We ran SevenNet-0 (machine-learned potential) on Co3Ge2 (P-6m2) and found that its volume is 13.0 Å³ per atom. We ran PET-OMat-S (machine-learned potential) on ordered AlAs₀.₅P₀.₅ (Cm) and found that its volume is 22.2 Å³ per atom. We ran SevenNet-l3i5 (machine-learned potential) on CoNiCuPd (Pmm2) and found that its volume is 12.2 Å³ per atom. When NiFe (Pmmn) is calculated with LDA, the volume is 10.4 Å³ per atom. As measured, NiFe (P4/mmm) has a volume of 11.49 Å³/atom (diffraction).